## Y4As2Se3 (space group P-6m2, #187)
r²SCAN results
volume: 28 Å³/atom

## FeTeS (space group P21/c)
PET-OMAD-S (machine-learned potential) results
volume: 17 Å³/atom

## SnSi3Ge4 (space group P-4m2, #115), +0.8% uniaxial strain along [001]
PBE results
volume: 24 Å³/atom

## Ga3AlAs4 (space group Amm2, #38)
LDA results
volume: 22 Å³/atom

## Ge2InSbTe5 (space group P3m1, #156), -3% uniaxial strain along [1-100]
rVV10 results
volume: 31 Å³/atom

## YLuO3 (space group P3m1, #156)
SevenNet-l3i5 (machine-learned potential) results
volume: 13 Å³/atom

## Ga4Al3As7 (space group Cm, #8), +1.2% biaxial strain in the (100) plane
MACE-MPA-0 (machine-learned potential) results
volume: 24 Å³/atom

## Mn2NiZnAl4 (space group Pmmm, #47), -1.5% biaxial strain in the (001) plane
SevenNet-0 (machine-learned potential) results
volume: 13 Å³/atom

## w-BN (space group P63mc)
LDA results
volume: 6 Å³/atom
experiment: BN (F-43m): volume 5.91 Å³/atom (diffraction)

## NaNiO2 (space group P21/c), +2% biaxial strain in the (001) plane
PET-OMat-S (machine-learned potential) results
volume: 10 Å³/atom
experiment: unstrained NaNiO2 (C2/m): volume 9.98 Å³/atom (diffraction)

## CdZnO2 (space group P3m1, #156), at 5 GPa
AM05 results
volume: 13 Å³/atom

## YSc4N5 (space group I4/m, #87), -2% biaxial strain in the (110) plane
PET-MAD-S 1.6 (machine-learned potential) results
volume: 12 Å³/atom